{"formula": "A15 V₃Si", "xc": "AM05", "V spin magnetic moment m_s [μB]": 0.00}
{"formula": "hcp Ho", "sg": "P6₃/mmc, #194", "xc": "SCAN", "volume per atom [Å3/atom]": 30.5, "experiment": "volume = 31.12 Å³/atom (diffraction)"}
{"formula": "2H-MoSe₂", "sg": "P6₃/mmc, #194", "xc": "BLYP", "remark": "it relaxed far from the starting structure; of the electrons alone, at long wavelengths", "refraction index": 2.72, "birefringence Δn": 1.82, "experiment": "refractive index = 4.22, size of the birefringence = 1.44 (layered, uniaxial, at 1550 nm, optically negative, spectroscopic ellipsometry)"}
{"formula": "L21 InTiPd₂", "xc": "BLYP", "formation energy [eV atom⁻¹]": -0.50}